Simulation summary

MgY4ScOs2 [R-3m], at 4.5 GPa by GGA-PBE => volume per atom 21 Å³ per atom
tetragonal Mg4CBr4 [I4/mmm], external pressure of 6 GPa by GGA-PBE => volume per atom 18 Å³ per atom
Co3NiSi4 [R3], +3% biaxial strain in the (0001) plane by WC => volume per atom 11 Å³ per atom
gamma-TiCu, external pressure of 15 GPa by EAM (force field) => volume per atom 13 Å³ per atom [lab value: TiCu (P4/nmm) at ambient pressure: volume 14.22 Å³/atom (diffraction)]
tetragonal ScSbO4 [P-4m2] by GGA-PBEsol => volume per atom 11 Å³ per atom
Hf4MnSb [P4/mcc] by GGA-PBE => volume per atom 21 Å³ per atom
orthorhombic copper tin antimonide Cu12Sn3Sb [Pmm2], -1.5% (001) biaxial strain by r²SCAN => volume per atom 14 Å³ per atom
trigonal hafnium niobium oxide Hf2NbO6 [P-3m1], +0.75% [1-100] uniaxial strain by PET-OMAD-S (machine-learned potential) => volume per atom 10 Å³ per atom